Computed values

GGA-PBEsol gives Hf2AgCd in P4mm (remark: without LO-TO splitting) a top zone-centre optical mode of 167 1/cm. PET-OMat-S (machine-learned potential) predicts that LaNi2 in Fd-3m (on the lattice of HfNi2) (remark: without LO-TO splitting) has a top zone-centre optical mode of 349 1/cm. PET-MAD-S 1.6 (machine-learned potential) gives Hg2SeTe in P3m1 (on the lattice of Cd2SeTe) (remark: without LO-TO splitting) a top zone-centre optical mode of 167 1/cm. GGA-PBEsol gives SiSe2 in P42/mnm (remark: without LO-TO splitting) a top zone-centre optical mode of 401 1/cm. Experimentally, SiSe2 (bulk chain structure of edge-sharing tetrahedra, Ibam) has a highest zone-centre phonon of 515 cm⁻¹ (Raman). r²SCAN predicts that MgZnO2 in C2/m (uniaxially strained by +3% along [010]) (remark: without LO-TO splitting) has a top zone-centre optical mode of 584 1/cm. PBE+D3 gives ZnS in P6222 (remark: without LO-TO splitting) a top zone-centre optical mode of 339 1/cm. Measurements on ZnS (F-43m) find a highest zone-centre phonon of 277 cm⁻¹ (Raman scattering at room temperature). GGA-PBE gives Hf3NbO8 in P4/mmm (remark: without LO-TO splitting) a top zone-centre optical mode of 664 1/cm. PET-OMat-S (machine-learned potential) predicts that an atomically thin sheet of GaAlO3 (remark: without LO-TO splitting) has a top zone-centre optical mode of 784 1/cm. GGA-PBEsol predicts that FeSi-type RuSi in P213 (remark: without LO-TO splitting) has a top zone-centre optical mode of 447 1/cm. PET-OMat-S (machine-learned potential) predicts that NaAgSe in P4/nmm (remark: without LO-TO splitting) has a top zone-centre optical mode of 157 1/cm. GGA-PBEsol gives Ba2SnTiO6 in I4/mmm (constrained to the Pb2SnTiO6 lattice) (remark: without LO-TO splitting) a top zone-centre optical mode of 785 1/cm. CHGNet 0.3.0 (machine-learned potential) gives Cu3Au-type AuAg3 (remark: without LO-TO splitting) a top zone-centre optical mode of 112 1/cm. GGA-PBE gives an atomically thin sheet of MoSeTe (under an in-plane biaxial strain of +1.2%) (remark: without LO-TO splitting) a top zone-centre optical mode of 312 1/cm. MACE-MPA-0 (machine-learned potential) predicts that HfTaNbC3 in P3m1 (remark: without LO-TO splitting) has a top zone-centre optical mode of 637 1/cm. GGA-PBEsol predicts that InScN2 in Cm (remark: without LO-TO splitting) has a top zone-centre optical mode of 627 1/cm. GGA-PBEsol predicts that ScGaAlN3 in I4mm (under biaxial strain of -1% in the (001) plane) (remark: without LO-TO splitting) has a top zone-centre optical mode of 702 1/cm. GGA-PBEsol gives C3Si in P3m1 (remark: without LO-TO splitting) a top zone-centre optical mode of 1104 1/cm. MACE-MPA-0 (machine-learned potential) gives SnVSe4 in Pc (remark: without LO-TO splitting) a top zone-centre optical mode of 203 1/cm. PET-MAD-S 1.6 (machine-learned potential) predicts that PtCu2 in P-3m1 (under biaxial strain of +1% in the (0001) plane) (remark: without LO-TO splitting) has a top zone-centre optical mode of 243 1/cm. r2SCAN+D3(BJ) gives ZrS3 in P21/m (-1% biaxial strain in the (001) plane) (remark: without LO-TO splitting) a top zone-centre optical mode of 539 1/cm. As measured, unstrained ZrS3 (monoclinic ZrS3 type, P21/m) has a highest zone-centre phonon of 527 cm⁻¹ (Raman spectroscopy). PET-OMAD-S (machine-learned potential) predicts that SiTeH2 in P4/mmm (remark: without LO-TO splitting) has a top zone-centre optical mode of 1438 1/cm. PBE+D3(BJ) gives HfPtS4 in P2/m (under biaxial strain of +2.4% in the (100) plane) (remark: without LO-TO splitting) a top zone-centre optical mode of 337 1/cm. MACE-MPA-0 (machine-learned potential) gives HfZn3 in I4/mmm (remark: without LO-TO splitting) a top zone-centre optical mode of 178 1/cm. GGA-PBEsol predicts that cubic Na3SbSe4 (+2% (001) biaxial strain, out-of-plane dimension fixed) (remark: without LO-TO splitting) has a top zone-centre optical mode of 244 1/cm. DFT-LDA gives Al2TeSe in R3m (remark: without LO-TO splitting) a top zone-centre optical mode of 447 1/cm. GGA-PBEsol gives B3P2As in I-4m2 (uniaxially strained by +1% along [100], zero transverse strain) (remark: without LO-TO splitting) a top zone-centre optical mode of 775 1/cm. PET-OMat-S (machine-learned potential) predicts that cubic perovskite CaZrO3 (at 4.5 gigapascals) (remark: without LO-TO splitting) has a top zone-centre optical mode of 620 1/cm. GGA-PBEsol gives 1T-RhTe2 in P-3m1 (-1.2% biaxial strain in the (0001) plane) (remark: without LO-TO splitting) a top zone-centre optical mode of 200 1/cm. r2SCAN+rVV10 predicts that TaS2 in P-3m1 (constrained to the HfS2 lattice) (remark: without LO-TO splitting) has a top zone-centre optical mode of 338 1/cm. Measurements on unstrained TaS2 (2H, P63/mmc) find a highest zone-centre phonon of 400 cm⁻¹ (Raman spectroscopy). GFN1-xTB (tight binding) predicts that Ga2PAs in P3m1 (on the lattice of In2PAs) (remark: without LO-TO splitting) has a top zone-centre optical mode of 228 1/cm. GGA-PBEsol predicts that BaMg2P2 in P-3m1 (under biaxial strain of +0.75% in the (0001) plane) (remark: without LO-TO splitting) has a top zone-centre optical mode of 302 1/cm. PET-OMAD-S (machine-learned potential) gives PbGeSi14 in P-42m (remark: without LO-TO splitting) a top zone-centre optical mode of 486 1/cm.